Cu2AlBS4 (Fmm2) was studied in HSE, where its volume equals 16.3 Å3/atom. Within GGA-PBEsol, Ba₂TaSnO₆ (P4/mmm, no. 123) is found to have a volume of 14.4 Å3/atom. VNi (P4/mmm) (+1% uniaxial strain along [001]) was studied in MACE-MPA-0 (machine-learned potential), where its volume equals 12.1 Å3/atom. Within SevenNet-0 (machine-learned potential), Mg3CdAg2 (P4/mmm) (remark: doubtful: it relaxed to a cell whose proportions differ from the given one's by over 8%) is found to have a volume of 19.4 Å3/atom. half-Heusler MgCuSb (F-43m) (+3% biaxial strain in the (001) plane) was studied in PBEsol+D3(BJ), where its volume equals 19.2 Å3/atom. Measurements on unstrained MgCuSb (F-43m) find a volume of 19.55 Å³/atom (diffraction). PbZnS₂ (R3̄m, no. 166) (at 1.5 GPa) was studied in vdW-DF, where its volume equals 22.4 Å3/atom. Cd₄HgS₃Te₂ (Cm, no. 8) was studied in r²SCAN, where its volume equals 29.0 Å3/atom. Within mBEEF, hcp Nb is found to have a volume of 18.1 Å3/atom. In the lab, Nb (Im-3m) shows a volume of 18.07 Å³/atom (diffraction). Within HSE, KTlCl₂ (R3̄m, no. 166) is found to have a volume of 33.3 Å3/atom. AuAg (I41/amd) (started as I41/amd) was studied in GGA-PBEsol, where its volume equals 16.8 Å3/atom. Within rev-vdW-DF2, ScBr₂I (C2/m, no. 12) (under biaxial strain of +1.2% in the (001) plane) is found to have a volume of 33.5 Å3/atom. Within LDA, monoclinic Ba₂BiTaO₆ (+1.5% uniaxial strain parallel to [001]) is found to have a volume of 15.2 Å3/atom. Within GGA-PBEsol, AgCu2MnSe4 (Aem2) is found to have a volume of 21.1 Å3/atom. In₄Al₂N₅As (P3m1, no. 156) was studied in r²SCAN+rVV10, where its volume equals 15.5 Å3/atom. Within SevenNet-0 (machine-learned potential), Cs2SrSnGeSe4 (Cm) is found to have a volume of 35.8 Å3/atom. Within PET-OMat-S (machine-learned potential), Mn₃Co₄Pd (P4̄m2, no. 115) is found to have a volume of 11.9 Å3/atom. Ta₂Mn₃Co (R3̄m, no. 166) was studied in GGA-PBEsol, where its volume equals 12.5 Å3/atom. Within PET-OMat-S (machine-learned potential), Y2Ni4AlSi3 (P-4m2) is found to have a volume of 15.2 Å3/atom. BeAs₂ (C2/c, no. 15) (at 16 GPa) was studied in revTPSS, where its volume equals 16.2 Å3/atom. In₄AlP₄Sb (Imm2, no. 44) (at 2 GPa) was studied in GFN1-xTB (tight binding), where its volume equals 25.7 Å3/atom. CdPb4Se5 (I4/mmm) was studied in HSE12s, where its volume equals 28.3 Å3/atom. Within PET-OMAD-S (machine-learned potential), LaPdAl (P6̄m2, no. 187) (remark: doubtful: it relaxed to a cell whose proportions differ from the given one's by over 8%) is found to have a volume of 22.1 Å3/atom. CaInNO (Pca2₁, no. 29) was studied in SevenNet-l3i5 (machine-learned potential), where its volume equals 17.1 Å3/atom. Ni₂MnFe (Pmm2, no. 25) was studied in MACE-MPA-0 (machine-learned potential), where its volume equals 11.6 Å3/atom.